Computed values

r²SCAN+D3(BJ)-ATM gives CsClF6 [R-3] (+0.8% (0001) biaxial strain) (remark: without LO-TO splitting) a highest optical phonon frequency at Γ of 578 cm-1.

DFT-HSE06 gives Y2GeS [R-3m] (remark: without LO-TO splitting) a highest optical phonon frequency at Γ of 242 cm-1.

DFT-r2SCAN gives Ga3B4P7 [I-4m2] (pressure: 3 GPa) (remark: without LO-TO splitting) a highest optical phonon frequency at Γ of 734 cm-1.

DFT-PBEsol predicts that Pb5SeTe4 [C2/m] (+3% (010) biaxial strain, out-of-plane dimension fixed) (remark: without LO-TO splitting) has a highest optical phonon frequency at Γ of 107 cm-1.

r²SCAN+D3(BJ)-ATM gives alpha-Al4SiC4 (uniaxial [11-20] strain of +2.25%) (remark: without LO-TO splitting) a highest optical phonon frequency at Γ of 924 cm-1.

DFT-r2SCAN gives CdHgSeTe [R3m] (+2% biaxial strain in the (0001) plane) (remark: without LO-TO splitting) a highest optical phonon frequency at Γ of 165 cm-1.

PET-OMat-S (machine-learned potential) predicts that Fe4SbAs [Imma] (remark: without LO-TO splitting) has a highest optical phonon frequency at Γ of 268 cm-1.

PBEsol+D3(BJ) gives MgZn3Se4 [Pm] (remark: without LO-TO splitting) a highest optical phonon frequency at Γ of 324 cm-1.

DFT-PBEsol predicts that RbCd4P2Bi [R-3m] (remark: without LO-TO splitting) has a highest optical phonon frequency at Γ of 261 cm-1.

MACE-MPA-0 (machine-learned potential) gives intermetallic Hf2PdAg [P4/mmm] (in the unit cell of Lu2PdAg) (remark: without LO-TO splitting) a highest optical phonon frequency at Γ of 92 cm-1.

DFT-r2SCAN predicts that CdHg2TeSSe [P21] (remark: without LO-TO splitting) has a highest optical phonon frequency at Γ of 262 cm-1.

DFT-PBEsol predicts that the lanthanum silver sulfide La5AgS8 [I-4] (remark: without LO-TO splitting) has a highest optical phonon frequency at Γ of 284 cm-1.

Experimentally, BAs (F-43m) has a highest zone-centre phonon of 697.7 cm⁻¹ (zinc blende, single crystal, Raman spectroscopy). DFT-r2SCAN predicts that cubic BAs [F-43m] (remark: without LO-TO splitting) has a highest optical phonon frequency at Γ of 699 cm-1.

DFT-r2SCAN predicts that the indium tin sulfide In4SnS3 [I4/mmm] (in the unit cell of In4GeS3) (remark: without LO-TO splitting) has a highest optical phonon frequency at Γ of 220 cm-1.

DFT-r2SCAN gives intermetallic CoCu5 [P4/mmm] (in the unit cell of CoPt5) (remark: without LO-TO splitting) a highest optical phonon frequency at Γ of 134 cm-1.

PET-OMAD-S (machine-learned potential) gives the scandium tin oxide Sc6Sn2O [Fm-3m] (remark: without LO-TO splitting) a highest optical phonon frequency at Γ of 416 cm-1.